{"compound": "Sc2GaN3", "space_group": "I4/mmm", "method": "SevenNet-l3i5 (machine-learned potential)", "elastic constant C44 [GPa]": 134.8, "Poisson's ratio (Hill average)": 0.250, "longitudinal speed of sound in a polycrystal [km/s]": 8.435, "transverse speed of sound in a polycrystal [km/s]": 4.871, "elastic Debye temperature [K]": 722.5}
{"compound": "Hf3MoNb2N6", "space_group": "P-3m1", "method": "MACE-MPA-0 (machine-learned potential)", "elastic constant C44 [GPa]": 143.0, "Poisson's ratio (Hill average)": 0.339, "longitudinal speed of sound in a polycrystal [km/s]": 5.951, "transverse speed of sound in a polycrystal [km/s]": 2.940, "elastic Debye temperature [K]": 437.8}
{"compound": "tetragonal V6Cu2CO", "space_group": "P4/mmm", "method": "MACE-MPA-0 (machine-learned potential)", "elastic constant C44 [GPa]": 40.80, "Poisson's ratio (Hill average)": 0.302, "longitudinal speed of sound in a polycrystal [km/s]": 5.645, "transverse speed of sound in a polycrystal [km/s]": 3.008, "elastic Debye temperature [K]": 424.0}
{"compound": "trigonal Si3Ge2Sn", "space_group": "P3m1", "method": "LDA", "elastic constant C44 [GPa]": 47.93, "Poisson's ratio (Hill average)": 0.217, "Vickers hardness (empirical estimate) [GPa]": 8.098, "longitudinal speed of sound in a polycrystal [km/s]": 5.861, "transverse speed of sound in a polycrystal [km/s]": 3.523, "elastic Debye temperature [K]": 412.1}
{"compound": "body-centered cubic molybdenum", "experiment": "C44 110 GPa (bcc, single crystal, 298 K), Poisson's ratio 0.31 (polycrystal, 295 K), longitudinal speed of sound 6370 m/s (bcc, 298 K), transverse speed of sound 3.4 km/s (293 K), Debye temperature 450 K (low-temperature value)", "method": "revPBE", "elastic constant C44 [GPa]": 103.3, "Poisson's ratio (Hill average)": 0.300, "longitudinal speed of sound in a polycrystal [km/s]": 6.498, "transverse speed of sound in a polycrystal [km/s]": 3.473, "elastic Debye temperature [K]": 458.2}
{"compound": "hexagonal ZrSiC2", "space_group": "P63mc", "method": "MACE-MPA-0 (machine-learned potential)", "elastic constant C44 [GPa]": 23.25}
{"compound": "WTaGeSi3", "space_group": "P4mm", "method": "SevenNet-l3i5 (machine-learned potential)", "elastic constant C44 [GPa]": 103.4}
{"compound": "tetragonal Y2Sc2InN5", "space_group": "I4/mmm", "method": "PET-OMAD-S (machine-learned potential)", "elastic constant C44 [GPa]": 122.1, "Poisson's ratio (Hill average)": 0.218, "longitudinal speed of sound in a polycrystal [km/s]": 7.575, "transverse speed of sound in a polycrystal [km/s]": 4.550, "elastic Debye temperature [K]": 640.9}
{"compound": "tetragonal Sr2ZrSnO6", "space_group": "P4/m", "method": "MACE-MPA-0 (machine-learned potential)", "elastic constant C44 [GPa]": 82.09, "Poisson's ratio (Hill average)": 0.251, "longitudinal speed of sound in a polycrystal [km/s]": 6.654, "transverse speed of sound in a polycrystal [km/s]": 3.835, "elastic Debye temperature [K]": 525.0}
{"compound": "Ga3PAsSb", "space_group": "P3m1", "method": "PET-OMat-S (machine-learned potential)", "elastic constant C44 [GPa]": 32.19, "Poisson's ratio (Hill average)": 0.241, "Vickers hardness (empirical estimate) [GPa]": 5.384, "longitudinal speed of sound in a polycrystal [km/s]": 4.629, "transverse speed of sound in a polycrystal [km/s]": 2.705, "elastic Debye temperature [K]": 306.2}
{"compound": "alpha-silver aluminate", "method": "SevenNet-0 (machine-learned potential)", "elastic constant C44 [GPa]": 15.09, "Poisson's ratio (Hill average)": 0.345}
{"compound": "tetragonal K2RuMoO6", "space_group": "P4/mmm", "method": "PET-OMat-S (machine-learned potential)", "elastic constant C44 [GPa]": 88.13, "Poisson's ratio (Hill average)": 0.239, "longitudinal speed of sound in a polycrystal [km/s]": 7.616, "transverse speed of sound in a polycrystal [km/s]": 4.460, "elastic Debye temperature [K]": 638.8}
{"compound": "In2Ga3N5", "space_group": "R3m", "method": "PET-OMat-S (machine-learned potential)", "elastic constant C44 [GPa]": 63.33}
{"compound": "rhombohedral CdSnPBi", "space_group": "R3m", "method": "PBE+D3(BJ)", "elastic constant C44 [GPa]": 3.91}
{"compound": "hexagonal Ta2Co12P7", "space_group": "P-6", "method": "SevenNet-0 (machine-learned potential)", "elastic constant C44 [GPa]": 57.72, "Poisson's ratio (Hill average)": 0.398, "longitudinal speed of sound in a polycrystal [km/s]": 5.587, "transverse speed of sound in a polycrystal [km/s]": 2.297, "elastic Debye temperature [K]": 344.0}
{"compound": "tetragonal HfZr4S10", "space_group": "I4/m", "method": "SevenNet-0 (machine-learned potential)", "elastic constant C44 [GPa]": 16.28}